DFT results

At the DD-RSH-CAM level, CsScS2 (P63/mmc) shows a theoretical maximum bandgap in the neighbourhood of the Fermi energy of 3.323 eV and a theoretical HOMO-LUMO energy gap ΔE_HL of 3.323 eV.

According to HSE06, Te substituting for Sb (site 5 of 7) in In2Ga5Sb7 (P1) (1 in 14) has a theoretical maximum bandgap in the neighbourhood of the Fermi energy of 0.334 eV and a theoretical HOMO-LUMO energy gap ΔE_HL of 0.000 eV.

At the BLYP level, RbC3O3 (C2/m, #12) shows a theoretical maximum bandgap in the neighbourhood of the Fermi energy of 2.526 eV and a theoretical HOMO-LUMO energy gap ΔE_HL of 0.956 eV.

According to HSE06, a freestanding sheet of LiCN4H2O has a theoretical maximum bandgap in the neighbourhood of the Fermi energy of 5.668 eV and a theoretical HOMO-LUMO energy gap ΔE_HL of 5.668 eV.

At the DD-r2SCANH level, a neutral F interstitial in SnSiO4 (Cmmm) (24-atom cell) shows a theoretical maximum bandgap in the neighbourhood of the Fermi energy of 4.954 eV, a theoretical HOMO-LUMO energy gap ΔE_HL of 4.954 eV, a total spin moment m_s of the cell of 1 Bohr magnetons and a maximum local spin moment of 0.733 Bohr magnetons.

When undoped SrBi2O6 (P-31m) is measured, the optical gap is 2.0 eV (diffuse reflectance). At the TASK level, gold on the bismuth site (Au_{Bi}) in SrBi2O6 (P-31m, #162) (site fraction 1/6) shows a theoretical maximum bandgap in the neighbourhood of the Fermi energy of 2.457 eV and a theoretical HOMO-LUMO energy gap ΔE_HL of 2.457 eV.

At the HSE06 level, Cs2Al2As2O9 (P-1, #2) shows a theoretical maximum bandgap in the neighbourhood of the Fermi energy of 5.912 eV and a theoretical HOMO-LUMO energy gap ΔE_HL of 5.912 eV.

At the CAM-B3LYP level, ordered InAs0.875Sb0.125 (R3, #146) (remark: doubtful) shows a theoretical maximum bandgap in the neighbourhood of the Fermi energy of 1.130 eV and a theoretical HOMO-LUMO energy gap ΔE_HL of 1.130 eV.

In the lab, undoped AlSb (zincblende, F-43m) shows a band gap of 1.6 eV (0 K). According to RS-DDH, silver on the aluminum site (Ag_{Al}) in cubic AlSb (site fraction 1/27) has a theoretical maximum bandgap in the neighbourhood of the Fermi energy of 1.017 eV, a total spin moment m_s of the cell of 2 Bohr magnetons and a maximum local spin moment of 0.201 Bohr magnetons.

At the HSE06 level, sulfur on the tellurium site (S_{Te}) in a sheet of Zr3Se4Te2 (with 10% sulfur) shows a theoretical maximum bandgap in the neighbourhood of the Fermi energy of 0.608 eV and a theoretical HOMO-LUMO energy gap ΔE_HL of 0.608 eV.

Experimentally, undoped Ca3V2O8 (R3c) has an optical gap of 3.55 eV (powder, UV-vis diffuse reflectance onset). At the HSE06 level, Ge substituting for V in Ca3V2O8 (C2/m) (1 in 8) shows a theoretical maximum bandgap in the neighbourhood of the Fermi energy of 3.123 eV, a theoretical HOMO-LUMO energy gap ΔE_HL of 2.043 eV, a total spin moment m_s of the cell of 1 Bohr magnetons and a maximum local spin moment of 0.767 Bohr magnetons.

At the HSE06 level, neutral tin on the silicon site (Sn_{Si}) in ordered Sn0.25Ge0.5Si0.25Se2 (P-4, #81) (supercell of 48 atoms) shows a theoretical maximum bandgap in the neighbourhood of the Fermi energy of 2.625 eV and a theoretical HOMO-LUMO energy gap ΔE_HL of 2.625 eV.

According to vdW-DF-C09, LaCuHf2N4 (Cmcm, #63) has a theoretical maximum bandgap in the neighbourhood of the Fermi energy of 0.210 eV and a theoretical HOMO-LUMO energy gap ΔE_HL of 0.210 eV.

At the HSE06 level, a neutral missing rubidium atom (V_{Rb}) in Rb2KCu3As2 (R-3m, #166) (supercell of 32 atoms) shows a theoretical maximum bandgap in the neighbourhood of the Fermi energy of 1.693 eV and a theoretical HOMO-LUMO energy gap ΔE_HL of 0.000 eV.

According to HSE06, nitrogen on the carbon site (N_{C}) in Al2CO (P-4m2, #115) (site fraction 1/8) has a theoretical maximum bandgap in the neighbourhood of the Fermi energy of 1.415 eV and a theoretical HOMO-LUMO energy gap ΔE_HL of 0.000 eV.

According to HSE06, Ga3AlSb4 (Pm) has a theoretical maximum bandgap in the neighbourhood of the Fermi energy of 0.759 eV and a theoretical HOMO-LUMO energy gap ΔE_HL of 0.759 eV.